First-principles data

MnGeSeTe [R3m] by GGA-PBE (remark: not the ground state) => volume 24 Å³/atom
rhombohedral Al3In2NAs4 [R3m] by GGA-PBE => volume 23 Å³/atom
rhombohedral Pb2GeSi [R3m] by GGA-PBE => volume 32 Å³/atom
HfNbN2 [P-6m2] by LDA => volume 11 Å³/atom
InBr [Cmcm] by PET-OMat-S (machine-learned potential) => volume 34 Å³/atom; vs experiment: volume 32.67 Å³/atom (diffraction)
tetragonal AlGa2As3 [I-4m2] by GGA-PBE => volume 24 Å³/atom
orthorhombic Sc2EuSe4 [Pnma] by PBE+U => volume 25 Å³/atom
orthorhombic SnAu2Ag [Pmm2], +2.4% [010] uniaxial strain by PET-OMat-S (machine-learned potential) => volume 20 Å³/atom
In4Al4NP7 [Cm] by PBE+D3(BJ) => volume 21 Å³/atom
monoclinic CrMoO5S [Pm] by LDA (remark: doubtful: it relaxed to a cell whose proportions differ from the given one's by over 8%) => volume 15 Å³/atom
rhombohedral Al3GaO6 [R3], ε_biax = +1.6% in the (0001) plane by CHGNet 0.3.0 (machine-learned potential) => volume 9 Å³/atom
orthorhombic TiGeO4 [Cmmm] by RPBE => volume 11 Å³/atom
YScFe4 [F-43m] by GGA-PBEsol => volume 14 Å³/atom
tetragonal NiRuGe2 [P4/mmm] by r²SCAN => volume 13 Å³/atom
trigonal CuAgIrRu [P3m1] by GGA-PBE => volume 15 Å³/atom
tetragonal SnPbSeTe [P4/mmm] by GGA-PBEsol => volume 30 Å³/atom
rhombohedral MoNb3S8 [R3m] by PBE+D3(BJ) => volume 18 Å³/atom
GeSi2O6 [C2], -4.5% biaxial strain in the (001) plane by CHGNet 0.3.0 (machine-learned potential) => volume 13 Å³/atom
cubic Ge3C5 [P-43m] by GGA-PBEsol => volume 10 Å³/atom
rhombohedral GaInO3 [R3c], +1.6% [11-20] uniaxial strain by SevenNet-l3i5 (machine-learned potential) => volume 12 Å³/atom; vs experiment: unstrained GaInO3 (P63/mmc): volume 11.42 Å³/atom (diffraction)
tetragonal Ge2ZrTiO6 [I4mm] by GGA-PBEsol => volume 13 Å³/atom
rhombohedral CoMn [R-3m], -2% [11-20] uniaxial strain by MEAM (force field) => volume 11 Å³/atom
LaPrZn6Si4 [P6/mmm], -1.2% biaxial strain in the (0001) plane by PET-OMat-S (machine-learned potential) => volume 18 Å³/atom
zinc-blende GaAs [F-43m], -1% uniaxial strain along [111] by GFN1-xTB (tight binding) => volume 24 Å³/atom; vs experiment: unstrained GaAs (F-43m): volume 22.59 Å³/atom (diffraction)